Relaxed structures from a DFT study of interstitial Ag in SrTiO3 (Pm-3m)

They can include metastable forms and reference structures, such as a clean host or a free molecule. Learned potentials proposed many of the starting structures, and made any amorphous part.

A periodic cell (AgO36Sr12Ti12, charge +1), relaxed in r2SCAN with forces of up to 0.31 eV/Å left:
61
Lattice="3.9067 7.8133 3.9067 3.9067 3.9067 -7.8133 -3.9067 7.8133 -3.9067" pbc="T T T"
O 1.995 7.794 -9.716
Ti 1.954 9.737 -9.742
Ti 1.959 13.703 -9.732
O 2.011 15.63 -9.702
O 1.908 11.701 -9.512
Sr 3.868 7.775 -7.835
O 1.845 9.676 -7.824
O -1.882 9.835 -7.826
Sr -0.023 11.723 -7.839
O 1.981 13.758 -7.815
Sr 3.889 15.661 -7.818
O 3.896 9.681 -6.014
O 3.868 17.562 -5.972
O 3.905 5.843 -5.892
Ti 1.944 5.851 -5.873
O 1.966 7.791 -5.884
Ti 5.805 9.733 -5.906
Ti -1.969 9.806 -5.898
Ti 1.962 9.785 -5.916
O 2.025 11.701 -5.942
O 5.715 11.713 -5.913
O 0.002 13.562 -5.911
Ti 1.946 13.667 -5.862
Ti 5.812 13.708 -5.899
O -0.001 9.773 -5.776
O 3.866 13.763 -5.831
O 1.846 15.631 -5.806
Sr 7.201 11.681 -3.953
Sr 0.015 3.945 -3.911
O 1.985 5.858 -3.922
Ag -1.974 7.827 -3.916
Sr 0.575 7.839 -3.882
Sr 3.985 7.807 -3.905
O 2.097 9.762 -3.927
O 5.681 9.757 -3.906
O -2.008 10.016 -3.929
Sr -0.007 11.675 -3.915
Sr 3.817 11.72 -3.92
O 1.885 13.564 -3.93
O 5.797 13.666 -3.918
Sr 3.906 15.614 -3.895
O 1.96 15.62 -2.231
O -0.005 9.659 -2.062
O 1.869 3.909 -2.042
O 1.857 11.702 -2.031
Ti 1.929 13.653 -1.993
Ti 1.988 5.825 -1.933
O -0.006 5.927 -1.941
O 2.063 7.796 -1.927
Ti 5.832 9.734 -1.913
Ti 1.985 9.803 -1.925
O 5.811 11.728 -1.948
O 3.869 13.672 -1.95
O -0.036 13.763 -1.868
O 3.878 9.834 -1.821
O 2.024 5.791 -0.015
Sr 0.003 7.827 -0.039
Sr 3.883 7.799 0.016
O 1.845 9.81 -0.005
O 1.971 13.429 -0.005
O 3.873 9.682 1.918

A periodic cell (AgO36Sr12Ti12, charge +3), relaxed in r2SCAN with forces of up to 0.33 eV/Å left:
61
Lattice="3.9067 7.8133 3.9067 3.9067 3.9067 -7.8133 -3.9067 7.8133 -3.9067" pbc="T T T"
O 1.863 11.707 -9.759
Ti 1.966 9.665 -9.673
Ti 1.967 13.754 -9.689
Sr -0.03 11.732 -7.873
Sr 0.003 7.788 -7.784
Sr 3.864 7.751 -7.811
O -1.912 9.743 -7.811
O 1.878 9.789 -7.833
O 1.991 13.668 -7.832
Sr 3.891 15.659 -7.805
O 3.905 9.664 -5.992
Ti -1.983 9.861 -5.974
Ti 1.934 5.849 -5.876
O 3.907 5.891 -5.865
O -1.902 7.815 -5.891
O 1.938 7.814 -5.898
Ti 1.948 9.804 -5.874
O 2.065 11.724 -5.871
O 5.694 11.723 -5.895
O 0.005 13.528 -5.912
Ti 1.945 13.664 -5.871
Ti 5.805 13.672 -5.909
O 1.808 15.616 -5.867
O 3.864 17.514 -5.93
O 1.937 3.902 -5.839
O 0.007 9.824 -5.812
O 3.866 13.802 -5.826
Sr 7.185 11.684 -3.953
Sr 0.015 3.957 -3.932
O 1.97 5.833 -3.905
Ag -1.975 7.806 -3.918
Sr 0.594 7.84 -3.879
Sr 3.961 7.812 -3.92
O 5.705 9.735 -3.912
O -2.01 9.78 -3.93
O 2.075 9.787 -3.916
Sr -0.011 11.671 -3.936
Sr 3.831 11.705 -3.917
O 1.882 13.667 -3.909
O 5.813 13.69 -3.924
O -0.005 9.651 -2.051
Ti 1.91 13.581 -2.053
O -1.898 3.912 -1.974
Ti 5.841 9.708 -1.964
O -1.879 11.706 -1.982
O 3.869 13.639 -1.965
O 1.86 3.89 -1.942
Ti 1.992 5.849 -1.932
O -0.002 5.935 -1.93
O 2.087 7.8 -1.937
Ti 1.988 9.773 -1.906
O 1.844 11.723 -1.949
O -0.03 13.778 -1.875
O 3.874 9.86 -1.836
O 2.028 5.841 -0.011
Sr 0.003 7.807 -0.035
Sr 3.882 7.807 0.006
O 1.842 9.783 -0.005
O 1.971 13.642 0.001
Ti 1.895 5.845 1.883
O 3.869 9.68 1.906

A periodic cell (AgO36Sr12Ti12, charge +2, atomic moments summing to 0.9 μB), relaxed in r2SCAN with forces of up to 0.32 eV/Å left:
61
Lattice="3.9067 7.8133 3.9067 3.9067 3.9067 -7.8133 -3.9067 7.8133 -3.9067" pbc="T T T"
Ti 1.96 9.692 -9.703
Ti 1.962 13.725 -9.717
O 1.882 11.71 -9.638
Sr -0.029 11.726 -7.863
Sr 0.001 7.795 -7.788
Sr 3.863 7.757 -7.819
O 1.875 9.735 -7.829
O -1.91 9.792 -7.817
O 1.977 13.719 -7.823
Sr 3.887 15.662 -7.814
O 3.902 9.664 -5.992
Ti 1.937 5.854 -5.872
O 3.907 5.878 -5.884
O 1.942 7.805 -5.893
Ti -1.979 9.833 -5.945
Ti 1.952 9.796 -5.89
O 2.059 11.714 -5.911
O 5.694 11.721 -5.899
O 0.005 13.534 -5.902
Ti 1.943 13.666 -5.871
Ti 5.804 13.684 -5.903
O 3.865 17.523 -5.936
O 0.006 9.814 -5.805
O 3.866 13.799 -5.837
O 1.813 15.624 -5.829
Sr 7.198 11.685 -3.955
Sr 0.016 3.951 -3.923
O 1.984 5.846 -3.912
Ag -1.971 7.807 -3.918
Sr 0.586 7.835 -3.879
Sr 3.967 7.808 -3.919
O 5.701 9.745 -3.907
O 2.079 9.777 -3.924
O -1.996 9.9 -3.926
Sr -0.007 11.672 -3.927
Sr 3.817 11.711 -3.918
O 1.895 13.617 -3.918
O 5.795 13.675 -3.919
O 1.989 15.627 -2.104
O 1.854 3.9 -1.988
O 0.002 9.651 -2.046
O 1.843 11.715 -1.991
Ti 1.916 13.612 -2.026
O 3.87 13.646 -1.95
O -1.893 3.902 -1.935
Ti 1.99 5.836 -1.935
O 0 5.938 -1.943
O 2.085 7.8 -1.932
Ti 5.838 9.722 -1.946
Ti 1.989 9.784 -1.914
O -1.877 11.715 -1.937
O 5.835 11.723 -1.942
O -0.037 13.778 -1.881
O 3.878 9.858 -1.84
O 2.019 5.819 -0.015
Sr -0.008 7.809 -0.04
Sr 3.889 7.805 0.018
O 1.852 9.797 -0.004
O 1.961 13.527 -0.001
Ti 1.893 5.832 1.892
O 3.868 9.676 1.923

A periodic cell (AgO78Sr26Ti26, charge +1), relaxed in r2SCAN with forces of up to 0.10 eV/Å left:
131
Lattice="11.72 3.9067 0 0 11.72 -3.9067 3.9067 0 11.72" pbc="T T T"
O 3.907 9.83 -1.963
Ti 9.78 9.76 -1.957
O 11.701 13.692 -2.036
O 5.797 7.814 -1.935
Ti 1.959 9.735 -1.912
Ti 5.902 9.742 -1.912
O 7.83 9.693 -1.932
O 11.718 9.798 -1.944
O 5.961 11.714 -1.933
O 9.728 11.722 -1.943
Ti 9.741 13.649 -1.911
O 1.97 7.802 -1.847
O 7.807 13.698 -1.825
O 1.925 11.72 -1.697
O 1.919 2.234 -0.003
Sr 3.905 3.907 0.007
Sr 7.716 3.924 0.005
Sr 11.095 3.902 -0.006
O 1.954 5.779 0.006
O 5.855 5.839 -0.007
O 9.69 5.889 -0.002
Sr 3.901 7.803 0.018
Sr 7.812 7.803 0.017
Sr 11.696 7.809 0
O 1.896 9.696 0.016
O 5.876 9.776 0.002
O 9.761 9.763 0.003
Sr 3.913 11.724 -0.004
Sr 7.81 11.71 0.018
Sr 11.719 11.699 0.015
O 9.849 13.66 0.011
O 3.909 1.889 1.87
O 5.832 3.904 1.946
O 11.706 5.847 1.938
Ti 1.943 5.867 1.95
O 5.856 7.814 1.918
Ti 1.949 9.771 1.945
O 3.902 9.756 1.908
Ti 9.759 9.777 1.944
O 1.958 11.722 1.921
O 7.807 13.664 1.874
Ti 1.953 2.008 1.992
Ti 5.886 1.991 2
O 9.703 3.916 1.991
O 3.897 5.88 1.955
Ti 5.843 5.889 1.966
O 7.789 5.872 1.972
Ti 9.728 5.898 1.99
O 1.93 7.805 1.96
O 9.748 7.818 1.956
O 11.714 9.745 1.951
Ti 5.851 9.777 1.964
O 7.807 9.777 1.971
O 5.846 11.725 1.983
O 9.779 11.722 1.966
Ti 9.763 13.68 1.954
O 11.717 13.69 2.028
O 1.975 3.916 2.058
O 1.988 2.029 3.926
O 5.774 1.959 3.914
Sr 3.91 3.931 3.924
Sr 7.809 3.932 3.918
Sr 11.704 3.911 3.899
O 5.846 5.846 3.894
O 9.754 5.878 3.908
Sr 3.899 7.802 3.893
Sr 7.798 7.818 3.907
Sr 11.727 7.819 3.906
O 5.818 9.699 3.889
O 9.768 9.753 3.903
O 13.678 9.789 3.917
Sr 3.895 11.726 3.916
Sr 7.817 11.725 3.914
Sr 11.719 11.703 3.894
O 9.671 13.693 3.894
O 13.749 13.673 3.898
O 5.873 11.723 5.607
O 11.715 13.656 5.729
O 9.744 3.912 5.847
O 11.717 5.855 5.837
O 5.828 7.814 5.758
Ti 5.857 9.733 5.828
Ti 9.802 9.736 5.823
Ti 13.688 9.745 5.848
O 11.735 9.756 5.837
O 9.821 11.716 5.819
Ti 13.644 13.643 5.814
Ti 9.788 13.705 5.817
O 3.902 1.968 5.907
Ti 5.855 1.96 5.871
O 5.871 3.923 5.85
O 3.906 5.85 5.859
Ti 5.863 5.87 5.862
O 7.809 5.888 5.858
Ti 9.765 5.858 5.87
Ti 13.678 5.858 5.852
O 9.776 7.813 5.854
O 13.67 7.819 5.892
O 3.89 9.835 5.941
O 7.816 9.786 5.876
O 13.688 11.728 5.867
O 5.905 2.028 7.797
Sr 3.908 3.929 7.796
Sr 7.801 3.938 7.794
Sr 11.72 3.926 7.797
O 5.845 5.947 7.805
O 9.763 5.869 7.808
O 13.651 5.856 7.81
Sr 3.902 7.825 7.807
Sr 7.827 7.829 7.812
Sr 11.72 7.826 7.797
O 5.88 9.504 7.816
O 9.836 9.74 7.814
O 13.669 9.791 7.819
Ag 5.856 11.735 7.816
Sr 8.432 11.726 7.817
Sr 11.812 11.709 7.805
O 9.903 13.683 7.806
O 13.527 13.669 7.818
Ti 5.852 2.007 9.729
O 5.832 3.926 9.653
O 13.565 3.917 9.746
O 11.694 5.936 9.743
Ti 13.633 5.891 9.727
O 13.726 7.816 9.747
O 3.895 1.899 9.777
O 7.819 1.939 9.849
O 9.79 3.91 9.752
O 7.804 5.834 9.754
Ti 5.857 5.87 9.768
Ti 9.749 5.872 9.772

A periodic cell (AgO78Sr26Ti26, charge +3), relaxed in r2SCAN with forces of up to 0.16 eV/Å left:
131
Lattice="11.72 3.9067 0 0 11.72 -3.9067 3.9067 0 11.72" pbc="T T T"
O 1.996 7.816 -1.961
Ti 9.78 9.752 -1.955
O 11.708 13.654 -2.008
O 5.789 7.814 -1.936
Ti 5.908 9.733 -1.933
O 7.832 9.683 -1.941
O 3.909 9.828 -1.948
O 11.728 9.811 -1.938
O 1.905 11.719 -1.93
O 5.967 11.713 -1.925
O 9.72 11.712 -1.95
Ti 9.752 13.638 -1.91
Ti 1.968 9.67 -1.846
O 7.813 13.706 -1.849
O 1.925 1.976 -0.003
Sr 3.933 3.911 0.005
Sr 7.717 3.923 0.009
Sr 11.072 3.899 -0.009
O 1.97 5.859 -0.011
O 5.852 5.854 0.005
O 9.702 5.89 -0.002
Sr 3.937 7.784 0.029
Sr 7.823 7.799 0.014
Sr 11.681 7.807 0.011
O 1.916 9.782 -0.004
O 5.886 9.757 0.005
O 9.762 9.759 0.001
Sr 3.937 11.717 -0.011
Sr 7.826 11.704 0.003
Sr 11.688 11.691 0.031
O 9.822 13.651 0.01
O 3.918 1.892 1.894
O 1.992 3.903 1.932
Ti 1.944 5.909 1.944
O 1.93 7.818 1.928
O 3.905 9.745 1.911
O 11.725 9.731 1.937
Ti 5.857 9.766 1.914
Ti 9.759 9.771 1.942
O 7.808 13.649 1.913
Ti 5.899 1.99 1.986
O 5.833 3.909 1.964
O 9.724 3.911 1.991
O 3.903 5.884 1.96
Ti 5.855 5.879 1.968
O 7.794 5.864 1.972
Ti 9.742 5.893 1.995
O 11.714 5.878 1.959
O 5.867 7.821 1.97
O 9.737 7.819 1.962
Ti 1.951 9.787 1.988
O 7.807 9.79 1.984
O 1.977 11.719 1.951
O 5.835 11.72 1.955
O 9.792 11.719 1.969
Ti 9.768 13.675 1.953
O 11.726 13.697 1.994
Ti 1.964 2.062 2.055
O 1.995 1.938 3.902
O 5.8 1.964 3.918
Sr 3.93 3.943 3.927
Sr 7.828 3.921 3.91
Sr 11.68 3.913 3.907
O 1.958 5.856 3.891
O 5.857 5.862 3.922
O 9.746 5.878 3.913
Sr 3.886 7.775 3.883
Sr 7.827 7.792 3.891
Sr 11.708 7.831 3.919
O 9.789 9.749 3.9
O 5.821 9.779 3.91
Sr 3.879 11.721 3.915
Sr 7.855 11.712 3.904
Sr 11.709 11.705 3.901
O 9.712 13.698 3.895
O 13.736 13.663 3.894
Ti 5.862 1.928 5.823
O 9.743 3.91 5.844
O 11.727 5.839 5.827
O 13.668 7.805 5.842
Ti 5.857 9.653 5.756
Ti 9.795 9.732 5.816
Ti 13.683 9.745 5.844
O 11.741 9.764 5.84
O 5.908 11.719 5.835
O 9.811 11.718 5.82
O 13.703 11.717 5.848
O 11.723 13.643 5.753
Ti 13.642 13.638 5.825
Ti 9.788 13.707 5.812
O 3.908 1.975 5.899
O 5.884 3.9 5.886
O 3.912 5.836 5.852
Ti 5.87 5.805 5.869
O 7.81 5.895 5.875
Ti 9.774 5.856 5.87
Ti 13.677 5.858 5.895
O 5.824 7.814 5.879
O 9.797 7.81 5.852
O 7.822 9.749 5.854
O 3.898 9.828 5.918
O 5.895 1.936 7.816
Sr 3.879 3.934 7.784
Sr 7.846 3.935 7.782
Sr 11.712 3.924 7.809
O 5.844 5.86 7.824
O 9.771 5.868 7.812
O 13.65 5.871 7.807
Sr 3.884 7.808 7.806
Sr 7.855 7.818 7.802
Sr 11.714 7.826 7.797
O 5.888 9.74 7.815
O 9.832 9.739 7.815
O 13.683 9.773 7.808
Ag 5.863 11.718 7.812
Sr 8.46 11.73 7.82
Sr 11.821 11.704 7.8
O 9.89 13.693 7.812
O 13.552 13.654 7.812
Ti 5.851 2.048 9.658
O 13.568 3.915 9.736
Ti 13.632 5.894 9.743
O 13.745 7.814 9.748
O 3.902 1.891 9.761
O 7.825 1.974 9.818
O 5.817 3.903 9.774
O 9.814 3.916 9.762
O 7.806 5.815 9.75
Ti 5.862 5.861 9.767
Ti 9.757 5.873 9.767
O 11.703 5.944 9.752

A periodic cell (AgO78Sr26Ti26, charge +2, atomic moments summing to 0.9 μB), relaxed in r2SCAN with forces of up to 0.14 eV/Å left:
131
Lattice="11.72 3.9067 0 0 11.72 -3.9067 3.9067 0 11.72" pbc="T T T"
O 3.911 9.83 -1.956
Ti 9.781 9.755 -1.954
O 11.703 13.664 -2.012
O 1.99 7.807 -1.898
O 5.789 7.813 -1.934
Ti 1.964 9.696 -1.872
Ti 5.904 9.735 -1.925
O 7.831 9.682 -1.933
O 11.725 9.809 -1.94
O 5.967 11.712 -1.929
O 9.719 11.715 -1.944
Ti 9.747 13.642 -1.91
O 1.912 11.719 -1.812
O 7.81 13.705 -1.843
O 1.928 2.099 -0.003
Sr 3.915 3.901 0.008
Sr 7.716 3.92 0.009
Sr 11.084 3.901 -0.006
O 1.962 5.815 -0.001
O 5.855 5.846 -0.001
O 9.695 5.888 -0.001
Sr 3.919 7.79 0.024
Sr 7.818 7.799 0.016
Sr 11.695 7.8 0.005
O 1.915 9.737 0.007
O 5.878 9.766 0.005
O 9.764 9.759 0.003
Sr 3.92 11.719 -0.012
Sr 7.819 11.705 0.01
Sr 11.704 11.696 0.024
O 9.827 13.654 0.012
O 3.916 1.887 1.89
Ti 1.943 5.889 1.949
O 11.709 5.867 1.948
O 1.928 7.811 1.943
O 5.866 7.816 1.946
O 3.904 9.745 1.914
O 11.721 9.733 1.946
Ti 5.854 9.769 1.934
Ti 9.76 9.773 1.944
O 1.972 11.719 1.935
O 7.807 13.651 1.906
Ti 1.957 2.035 2.027
Ti 5.891 1.988 1.992
O 1.987 3.909 1.997
O 5.83 3.905 1.957
O 9.718 3.912 1.993
O 3.9 5.885 1.957
Ti 5.848 5.88 1.965
O 7.791 5.863 1.975
Ti 9.734 5.894 1.994
O 9.739 7.818 1.961
Ti 1.95 9.779 1.972
O 7.807 9.787 1.978
O 5.837 11.72 1.973
O 9.79 11.719 1.968
Ti 9.766 13.675 1.955
O 11.723 13.696 2.003
O 1.988 1.983 3.914
O 5.795 1.96 3.917
Sr 3.918 3.932 3.922
Sr 7.821 3.924 3.915
Sr 11.696 3.91 3.901
O 1.96 5.868 3.905
O 5.85 5.851 3.909
O 9.752 5.878 3.912
Sr 3.894 7.787 3.889
Sr 7.813 7.801 3.899
Sr 11.718 7.824 3.914
O 5.823 9.736 3.899
O 9.779 9.749 3.902
Sr 3.891 11.72 3.919
Sr 7.835 11.717 3.913
Sr 11.711 11.703 3.899
O 9.704 13.694 3.896
O 13.736 13.667 3.896
O 5.895 11.72 5.717
O 11.72 13.643 5.75
Ti 5.859 1.937 5.842
O 9.741 3.909 5.847
O 11.723 5.842 5.836
O 5.823 7.81 5.815
Ti 5.857 9.681 5.784
Ti 9.798 9.732 5.819
Ti 13.686 9.745 5.849
O 11.739 9.764 5.839
O 9.812 11.717 5.821
Ti 13.644 13.639 5.822
Ti 9.787 13.704 5.816
O 3.906 1.974 5.897
O 5.882 3.908 5.871
O 3.91 5.836 5.856
Ti 5.867 5.827 5.865
O 7.809 5.894 5.867
Ti 9.77 5.855 5.872
Ti 13.678 5.857 5.876
O 9.791 7.81 5.854
O 13.666 7.81 5.867
O 3.894 9.833 5.924
O 7.821 9.76 5.865
O 13.701 11.722 5.857
O 5.891 1.983 7.806
Sr 3.893 3.93 7.791
Sr 7.826 3.931 7.791
Sr 11.715 3.923 7.805
O 5.848 5.905 7.815
O 9.765 5.868 7.811
O 13.654 5.861 7.809
Sr 3.897 7.819 7.807
Sr 7.837 7.825 7.809
Sr 11.715 7.826 7.798
O 5.883 9.619 7.816
O 9.834 9.74 7.815
O 13.676 9.78 7.815
Ag 5.86 11.718 7.812
Sr 8.445 11.727 7.821
Sr 11.818 11.706 7.804
O 9.891 13.687 7.81
O 13.546 13.66 7.816
Ti 5.849 2.024 9.686
O 5.819 3.913 9.712
O 13.564 3.915 9.742
O 11.699 5.944 9.747
Ti 13.631 5.892 9.737
O 13.74 7.814 9.748
O 3.897 1.89 9.772
O 7.825 1.963 9.824
O 9.81 3.912 9.759
O 7.805 5.817 9.754
Ti 5.86 5.861 9.768
Ti 9.752 5.87 9.769

A periodic cell (AgO36Sr12Ti12, charge +3), relaxed in HSE06 with forces of up to 0.13 eV/Å left:
61
Lattice="3.9067 7.8133 3.9067 3.9067 3.9067 -7.8133 -3.9067 7.8133 -3.9067" pbc="T T T"
O 1.884 11.709 -9.774
Ti 1.974 9.657 -9.664
Ti 1.964 13.765 -9.681
Sr -0.03 11.74 -7.879
Sr 3.866 7.742 -7.798
Sr 0.005 7.781 -7.774
O -1.931 9.745 -7.808
O 1.894 9.781 -7.839
O 1.968 13.671 -7.833
Sr 3.887 15.671 -7.806
O 3.908 9.688 -5.98
Ti -1.986 9.867 -5.985
Ti 1.939 5.851 -5.874
O 3.904 5.876 -5.873
O -1.922 7.814 -5.874
O 1.945 7.814 -5.894
Ti 1.945 9.809 -5.868
O 2.042 11.723 -5.877
O 5.716 11.722 -5.902
O 0.003 13.555 -5.889
Ti 1.948 13.662 -5.87
Ti 5.806 13.672 -5.91
O 1.827 15.615 -5.861
O 3.854 17.522 -5.908
O 0.013 9.816 -5.834
O 3.867 13.78 -5.848
Sr 7.158 11.683 -3.954
Sr 0.016 3.964 -3.942
O 1.974 5.839 -3.903
Ag -1.968 7.808 -3.917
Sr 0.62 7.836 -3.88
Sr 3.959 7.823 -3.92
O 5.723 9.735 -3.913
O -1.99 9.765 -3.928
O 2.053 9.787 -3.919
Sr -0.005 11.664 -3.936
Sr 3.824 11.695 -3.919
O 1.906 13.666 -3.906
O 5.805 13.684 -3.926
Ti 1.915 13.572 -2.06
O -1.919 3.916 -1.974
O -0.006 9.681 -2.021
Ti 5.847 9.702 -1.97
O -1.904 11.702 -1.983
O 3.875 13.649 -1.959
O 1.881 3.886 -1.949
Ti 1.996 5.85 -1.932
O -0.001 5.906 -1.933
O 2.061 7.8 -1.929
Ti 1.994 9.773 -1.897
O 3.869 9.837 -1.853
O 1.87 11.728 -1.944
O 5.833 11.716 -1.939
O -0.031 13.748 -1.906
O 2.007 5.834 -0.016
Sr 0.003 7.807 -0.033
Sr 3.879 7.807 0.01
O 1.863 9.784 -0.003
O 1.954 13.664 0.001
Ti 1.888 5.842 1.87
O 3.867 9.707 1.915

A periodic cell (AgO36Sr12Ti12, charge +2, net moment 1 μB), relaxed in HSE06 with forces of up to 0.27 eV/Å left:
61
Lattice="3.9067 7.8133 3.9067 3.9067 3.9067 -7.8133 -3.9067 7.8133 -3.9067" pbc="T T T"
Ti 1.965 9.681 -9.693
Ti 1.959 13.735 -9.705
O 1.894 11.71 -9.649
Sr -0.025 11.731 -7.869
Sr 3.867 7.747 -7.815
Sr -0.001 7.789 -7.781
O 1.891 9.732 -7.831
O -1.927 9.792 -7.815
O 1.96 13.719 -7.823
Sr 3.885 15.673 -7.816
O 3.904 9.684 -5.981
Ti -1.981 9.842 -5.956
Ti 1.94 5.853 -5.872
O 3.905 5.873 -5.883
O 1.943 7.803 -5.891
Ti 1.95 9.799 -5.89
O 2.042 11.712 -5.91
O 5.716 11.721 -5.907
O 0.004 13.557 -5.887
Ti 1.945 13.666 -5.871
Ti 5.803 13.684 -5.905
O 3.866 13.777 -5.852
O 3.86 17.527 -5.915
O 0.009 9.809 -5.827
O 1.829 15.625 -5.829
Sr 7.163 11.681 -3.958
Sr 0.013 3.961 -3.927
O 1.98 5.849 -3.912
Ag -1.97 7.808 -3.917
Sr 0.617 7.841 -3.874
Sr 3.96 7.817 -3.914
O 5.717 9.739 -3.908
O 2.062 9.784 -3.925
O -1.986 9.888 -3.927
Sr -0.006 11.662 -3.925
Sr 3.827 11.704 -3.921
O 1.913 13.616 -3.917
O 5.799 13.674 -3.92
O 1.977 15.626 -2.092
O 1.877 3.9 -1.991
O -0.002 9.68 -2.02
O 1.869 11.715 -1.988
Ti 1.922 13.601 -2.036
O 3.873 13.651 -1.95
O -1.915 3.903 -1.935
Ti 1.995 5.838 -1.933
O -0.001 5.913 -1.943
O 2.062 7.801 -1.926
Ti 5.841 9.718 -1.946
Ti 1.992 9.786 -1.906
O 3.874 9.839 -1.853
O -1.904 11.715 -1.939
O 5.835 11.723 -1.941
O -0.034 13.749 -1.907
O 2.002 5.816 -0.017
Sr -0.004 7.812 -0.046
Sr 3.884 7.803 0.024
O 1.869 9.801 -0.002
O 1.951 13.541 -0.001
Ti 1.89 5.831 1.883
O 3.868 9.701 1.923

A periodic cell (AgO36Sr12Ti12, charge +1), relaxed in HSE06:
61
Lattice="3.9067 7.8133 3.9067 3.9067 3.9067 -7.8133 -3.9067 7.8133 -3.9067" pbc="T T T"
O 1.983 7.796 -9.715
Ti 1.954 9.737 -9.74
Ti 1.958 13.705 -9.727
O 1.997 15.629 -9.707
O 1.916 11.703 -9.519
Sr -0.019 11.729 -7.852
Sr -0.004 7.794 -7.79
Sr 3.871 7.762 -7.827
O 1.857 9.674 -7.827
O -1.895 9.837 -7.825
O 1.971 13.762 -7.815
Sr 3.887 15.674 -7.817
O 3.898 9.692 -6.004
O 3.863 17.559 -5.952
O 3.908 5.844 -5.889
Ti 1.949 5.853 -5.87
O 1.964 7.79 -5.877
Ti 5.804 9.728 -5.909
Ti -1.968 9.808 -5.902
Ti 1.965 9.787 -5.923
O 2.018 11.697 -5.944
O 5.726 11.712 -5.904
O 0.003 13.576 -5.902
Ti 1.947 13.666 -5.862
Ti 5.81 13.712 -5.903
O 0.001 9.774 -5.793
O 3.865 13.752 -5.84
O 1.851 15.632 -5.801
Sr 7.186 11.675 -3.955
Sr 0.01 3.954 -3.916
O 1.98 5.865 -3.921
Ag -1.968 7.823 -3.914
Sr 0.593 7.841 -3.879
Sr 3.982 7.816 -3.904
O 2.082 9.76 -3.931
O 5.694 9.764 -3.906
O -1.999 10.008 -3.93
Sr -0.004 11.668 -3.917
Sr 3.807 11.713 -3.924
O 1.898 13.567 -3.931
O 5.798 13.654 -3.917
O 1.956 15.618 -2.222
O 1.883 3.907 -2.041
O -0.008 9.677 -2.044
O 1.871 11.7 -2.029
O 5.81 11.73 -1.959
Ti 1.933 13.65 -1.999
O 3.87 13.671 -1.951
Ti 1.994 5.823 -1.93
O -0.007 5.91 -1.938
O 2.049 7.797 -1.93
Ti 5.831 9.732 -1.909
Ti 1.988 9.807 -1.923
O -0.035 13.746 -1.887
O 3.875 9.825 -1.833
O 2.013 5.79 -0.017
Sr 0.001 7.824 -0.042
Sr 3.881 7.8 0.027
O 1.854 9.812 -0.006
O 1.966 13.434 -0.007
O 3.873 9.698 1.917

A periodic cell (AgO36Sr12Ti12, charge +3), relaxed in DD-RSH-CAM with forces of up to 0.19 eV/Å left:
61
Lattice="3.9067 7.8133 3.9067 3.9067 3.9067 -7.8133 -3.9067 7.8133 -3.9067" pbc="T T T"
O 1.901 11.71 -9.787
Ti 1.974 9.659 -9.666
Ti 1.963 13.761 -9.681
Sr -0.03 11.739 -7.883
Sr 3.863 7.741 -7.802
Sr 0.006 7.779 -7.771
O 1.911 9.777 -7.84
O 1.953 13.676 -7.833
Sr 3.889 15.675 -7.806
O 3.907 9.709 -5.958
Ti -1.988 9.864 -5.982
Ti 1.939 5.85 -5.873
O 3.903 5.869 -5.878
O -1.938 7.813 -5.86
O 1.958 7.811 -5.886
Ti 1.941 9.807 -5.876
O 2.019 11.722 -5.878
O 5.737 11.722 -5.901
O -0.002 13.579 -5.875
Ti 1.947 13.664 -5.871
Ti 5.809 13.677 -5.909
O 3.87 13.754 -5.863
O 1.852 15.615 -5.859
O 3.856 17.532 -5.896
O 0.008 9.803 -5.846
Sr 7.165 11.68 -3.953
Sr 0.019 3.965 -3.943
O 1.979 5.848 -3.904
Ag -1.976 7.809 -3.917
Sr 0.62 7.839 -3.88
Sr 3.964 7.832 -3.907
O 5.738 9.736 -3.911
O -1.981 9.753 -3.926
O 2.04 9.789 -3.922
Sr -0.01 11.658 -3.936
Sr 3.824 11.69 -3.927
O 1.919 13.659 -3.906
O 5.803 13.676 -3.924
O 1.959 17.561 -3.899
Ti 1.918 13.575 -2.059
O -1.942 3.917 -1.971
O 1.904 3.886 -1.955
O -0.011 9.711 -2.002
Ti 5.85 9.705 -1.962
O -1.933 11.701 -1.979
O 3.876 13.659 -1.952
Ti 1.992 5.845 -1.932
O -0.009 5.889 -1.943
O 2.042 7.801 -1.931
Ti 1.988 9.774 -1.896
O 3.868 9.816 -1.874
O 1.897 11.729 -1.948
O 5.823 11.718 -1.947
O -0.026 13.718 -1.927
O 1.985 5.829 -0.016
Sr 0.008 7.811 -0.036
Sr 3.875 7.803 0.012
O 1.885 9.787 -0.003
O 1.944 13.678 -0.001
Ti 1.894 5.841 1.87
O 3.873 9.726 1.922
